Calculated properties

We ran HSE12 on the (0 0 1) surface of orthorhombic La₂Sb (Pnma) (5.2 Å thick layer) and found that its calculated E_gap is 0.00 eV. Experimentally, bulk La2Sb (I4/mmm) has a band gap of 0 eV (a metal, no gap).
We ran DFT (r2SCAN) on neutral V(Pd) (site 4 of 4) in tetragonal Pd₉CuIn₂ (P4/mmm) (24 atoms per supercell, pure elements as reference) and found that its formation energy E_f is 1.07 eV.
We ran DFT (r2SCAN) on orthorhombic Sc₄Ni₃PtPd₄Zn₂Cd₂ (Fmm2) and found that its Ni–neighbour distance averaged over the 12 closest atoms is 2.813 angstrom.
When Ba8AuIn2 (C2/m) is calculated with vdW-DF2 (remark: doubtful: it includes the strain energy of another functional's geometry), the formation energy is -0.39 eV per atom.
When Zr(Y) (next to 2 Al and 6 Zn) in orthorhombic Y₄Zn₃Al (Pmmm) (1 in every 16 substituted) is calculated with DFT (r2SCAN), the electronic density of states near the Fermi level (within about 0.4 eV) is 0.678 states/eV per atom.
We ran vdW-DF3-opt2 on the (10-10) surface of Cs3ClBr2 (P-3m1) (8.7 Å film) (remark: doubtful: it includes the strain energy of another functional's geometry) and found that its surface energy is 0.31 J/m^2.
We ran DFT (r2SCAN) on neutral V(Zn) (site 1 of 2) in tetragonal Zn₃GaAl₁₂ (P4/mmm) (supercell size: 32 atoms) and found that its electronic density of states near the Fermi level (within about 0.4 eV) is 0.370 states/eV per atom.
When hexagonal ScAs (P6₃/mmc) is calculated with DFT (PBEsol), the electronic density of states near the Fermi level (within about 0.4 eV) is 0.189 states/eV per atom.